DFT results

Calculations on russellite BWO with r2SCAN+rVV10 yield a bulk modulus of 63 GPa.
With r2SCAN+U, we obtain for MnTaO4 (P-1) an energy of formation of -2.71 eV per atom.
With r²SCAN, we obtain for Ti4Sb2O11 (C2/c) a volume of 12.4 Å³ per atom.
Calculations on Ag8H (Fm-3m) (NM calculation) with r²SCAN yield a volume of 15.8 Å³ per atom.
Calculations on monoclinic indium vanadate (C2/m) with r2SCAN+rVV10 yield an energy of formation of -2.29 eV per atom.
Calculations on Na6Si2Se7 (C2/c) with r²SCAN yield an energy of formation of -1.10 eV per atom.
With HSE06, we obtain for SnGeSe2 (Pmc21) a calculated least direct gap of 1.40 eV and a calculated band gap with spin-orbit coupling of 0.99 eV.
Calculations on Mg3Hg12NiSe16 (Fmm2) with r2SCAN+rVV10 yield an energy of formation of -0.44 eV per atom.
With r²SCAN, we obtain for Cu2ZnSnSe4 (I-42m) a density of 5.63 g/cm³, an energy above competing phases of 9 meV/atom and a cohesive energy of 3.30 eV/atom. In the lab, Cu2ZnSnSe4 (I-42m) shows a density of 5.67 g/cm³ (stannite, 298 K).
Calculations on LiYF4 (yttrium lithium fluoride) (I41/a) with HSE06 yield a calculated band gap of 10.29 eV. As measured, it has a band gap of 10.3 eV (scheelite, single crystal).
Calculations on Ni5B3 (I4/mcm) with r²SCAN yield a net moment of 0.00 μB per atom.
With r²SCAN, we obtain for NiSO4 (nickel(II) sulfate) (Cmcm) a volume of 10.6 Å³ per atom. In experiments on NiSO4 (Cmcm), the volume is 10.68 Å³/atom (diffraction).